Computed values

- Al₃In₄P₄As₃ (space group P1): SCAN calculated largest Eg near the Fermi energy 1.378 eV, calculated energy gap between occupied and unoccupied states 1.378 eV
- titanium dioxide-II (space group Pbcn), K incorporated on the Ti sublattice, 1 in 8: PBE0 calculated largest Eg near the Fermi energy 3.247 eV, calculated energy gap between occupied and unoccupied states 3.247 eV, net spin magnetization integrated over the cell 3 Bohr magnetons, largest single-site spin moment (m_max) 0.845 Bohr magnetons [experiment: TiO2 (Pbcn): band gap 3.18 eV (powder, nanostructure, valence-loss EELS and UV-VIS diffuse reflectance)]
- CaCoAsO4F (space group C2/c), neutral Ca-on-Co antisite, 32-atom cell: DFT-HSE06 calculated largest Eg near the Fermi energy 4.357 eV, calculated energy gap between occupied and unoccupied states 4.357 eV, net spin magnetization integrated over the cell 9 Bohr magnetons, largest single-site spin moment (m_max) 2.683 Bohr magnetons
- Al₂Ga₄P₃As₃ (space group P4̄m2), In at the Ga position (In_Ga) (site 1 of 2), 1 in every 16 substituted: DFT-r2SCAN calculated largest Eg near the Fermi energy 1.539 eV, calculated energy gap between occupied and unoccupied states 1.539 eV
- CdCsN₃O₆ (space group R3), neutral H interstitial (Hᵢ), 33-atom supercell: DFT-HSE06 calculated largest Eg near the Fermi energy 2.635 eV, calculated energy gap between occupied and unoccupied states 2.635 eV, net spin magnetization integrated over the cell 1 Bohr magnetons, largest single-site spin moment (m_max) 0.372 Bohr magnetons
- Al₂SnO₄ (space group Ama2), neutral O-site vacancy (V_O) (site 1 of 3), 42-atom supercell: DD-RSH-CAM calculated largest Eg near the Fermi energy 4.475 eV, calculated energy gap between occupied and unoccupied states 4.475 eV
- tetragonal TiPbO₃ (space group P4mm): DFT-HSE06 calculated largest Eg near the Fermi energy 2.982 eV, calculated energy gap between occupied and unoccupied states 2.982 eV
- AlInBP₃ (space group Pmn2₁): DFT-HSE06 calculated largest Eg near the Fermi energy 1.236 eV, calculated energy gap between occupied and unoccupied states 1.236 eV